| compound | space group | method | result | experiment |
|---|---|---|---|---|
| NaPF₆ | Ia3̄, cubic | r²SCAN0 | theoretical VBM–CBM gap 11.44 eV | - |
| CoO2 | I-42d | r2SCAN | magnetization M 0.00 μB per atom | - |
| Mn₂La₃Si₂H₄ | I4/mmm, tetragonal | r2SCAN | magnetization M 0.00 μB per atom | - |
| TiMg₂O₄ | Pbam, orthorhombic | r2SCAN | D_calc 3.74 g cm⁻³; energy relative to competing phases 67 meV/atom; crystal binding energy relative to isolated atoms 5.88 eV/atom | TiMg2O4 (Fd-3m): density = 3.52 g/cm³ (293 K) |
| VNaF₆ | Fm3̄m, cubic | PBE | E_form -2.83 eV/atom | - |
| monoclinic NaSbS2 | C2/c | HSE06 | theoretical VBM–CBM gap 1.57 eV | band gap = 1.73 eV (monoclinic, powder, 300 K, UV-Vis diffuse reflectance) |
| ThSeS | P21/c | HSE06 | theoretical minimum direct band gap 2.87 eV | - |
| CoK₂IO₆ | I4/mmm, tetragonal | r²SCAN+rVV10 | magnetization M 0.00 μB per atom | - |
| Co₂SrNaF₇ | Imma, orthorhombic | r2SCAN | E_form -2.91 eV/atom | - |
| YAuSb2 | P4/nmm | r2SCAN | V/N 24.3 Å^3/atom | - |
| Ir₂VSc | I4/mmm, tetragonal | PBE | E_form -0.54 eV/atom | - |
| NbRbF₆ | R3̄m, rhombohedral | PBE | V/N 18.6 Å^3/atom | - |